GGA-PBE run on IrGe [Pnma] finished: enthalpy of formation = -0.30 eV atom⁻¹ [experiment: formation enthalpy -66.21 kJ/mol (direct synthesis calorimetry)]
CAM-B3LYP run on RbSb [P212121], on the r2SCAN+rVV10 structure finished: computed E_gap = 3.49 eV [experiment: band gap 0.88 eV]
vdW-DF3-opt2 run on GdB6 [Pm-3m] finished: computed E_gap = 0.00 eV
GGA-PBE run on antifluorite sodium selenide [Fm-3m] finished: lattice parameter a = 6.848 Å [experiment: a = 6.81 Å (fluorite, X-ray diffraction)]
r2SCAN+D4 run on potassium metasilicate [P21/c] finished: enthalpy of formation = -2.55 eV atom⁻¹ [experiment: K2SiO3 (phase not stated): formation enthalpy -365.9 kcal/mol (298 K)]
B3LYP run on CrBr3 [R-3] (remark: it relaxed far from the starting structure) finished: enthalpy of formation = -1.11 eV atom⁻¹ [experiment: formation enthalpy -433 kJ/mol (298 K)]
GGA-PBE run on cesium silver bismuth bromide double perovskite finished: computed direct gap Eg^dir = 2.28 eV [experiment: Cs2AgBiBr6 (Fm-3m): smallest direct gap 2.5 eV (film, optical absorption)]
PBE+D3 run on zircon-type terbium phosphate (remark: without LO-TO splitting) finished: highest-frequency Γ mode without LO–TO splitting = 1024 1/cm [experiment: highest zone-centre phonon 1048 cm⁻¹ (295 K, micro-Raman)]
GGA-PBEsol run on cobalt monoboride [Pnma] finished: lattice parameter a = 5.079 Å, unit-cell edge length b = 3.050 Å, c lattice constant = 3.882 Å [experiment: a = 5.25, b = 3.042, c = 3.956 Å (powder X-ray diffraction, on the paper's own axes)]
PBE+D3 run on Tl4CdI6 [P4/mnc] finished: mean atomic volume = 36.6 Å³/atom [experiment: volume 37.20 Å³/atom (293 K, diffraction)]
HSE06+D3 run on rocksalt rubidium fluoride finished: Debye characteristic temperature = 232 K [experiment: Debye temperature 224 K (from elastic constants)]
vdW-DF2 run on 3C-silicon carbide finished: single-crystal elastic constant C33 = 375 GPa, single-crystal elastic constant C44 = 234 GPa, single-crystal elastic constant C66 = 234 GPa [experiment: C44 256 GPa (zinc blende (3C, beta), quoted earlier experiment)]
PBE, Reuss's bound, as under hydrostatic pressure run on triclinic copper tungstate finished: incompressibility = 36 GPa [experiment: bulk modulus 139 GPa (triclinic cuproscheelite, high-pressure powder x-ray diffraction)]
MS2 run on zincblende beryllium sulfide finished: lattice parameter a = 4.849 Å [experiment: a = 4.865 Å (sphalerite, 298 K)]
r2SCAN0 run on ZrGeTe4 [Cmc21] finished: enthalpy of formation = -0.67 eV atom⁻¹
r²SCAN run on Sr2InNbO6 [P21/c], on the r2SCAN+D4 structure finished: optical permittivity ε_opt = 4.32
AM05 run on alpha-bismuth ferrite finished: mean atomic volume = 12.2 Å³/atom [experiment: volume 12.40 Å³/atom (10 K, diffraction)]
revPBE+D3 run on CrSi [P213] finished: magnetization M = 0.00 Bohr magnetons per atom
r2SCAN0 run on scheelite-type barium molybdate finished: incompressibility = 66 GPa [experiment: bulk modulus 56 GPa (scheelite, high-pressure synchrotron powder X-ray diffraction)]
BEEF-vdW run on Fe7C3 [Pnma] finished: lattice parameter a = 4.527 Å, unit-cell edge length b = 6.889 Å, c lattice constant = 11.800 Å [experiment: a = 4.537, b = 6.892, c = 11.913 Å (diffraction, on the paper's own axes)]
rev-vdW-DF2 run on Nb3Ir [Pm-3n] finished: enthalpy of formation = -0.42 eV atom⁻¹
RPBE run on barium tetratitanate [Pmmn] finished: lattice parameter a = 3.834 Å, unit-cell edge length b = 14.804 Å, c lattice constant = 6.485 Å [experiment: a = 3.797, b = 14.532, c = 6.294 Å (X-ray powder diffraction, on the paper's own axes)]
r²SCAN run on body-centered tetragonal indium finished: lattice parameter a = 3.174 Å, c lattice constant = 5.230 Å [experiment: a = 3.251 Å (tetragonal, 298 K, body-centred cell)]
rev-vdW-DF2 run on pyrite-type SiAs2 [Pa-3] finished: mean atomic volume = 18.8 Å³/atom [experiment: volume 18.21 Å³/atom (diffraction)]